Computed values

- BC8 carbon: SevenNet-l3i5 (machine-learned potential) cell volume per atom 5.6 Å^3/atom; vs experiment: C (Fd-3m): volume 5.67 Å³/atom (303 K, diffraction)
- ordered Hf0.5Ti0.5O2 (#88): revPBE cell volume per atom 11.1 Å^3/atom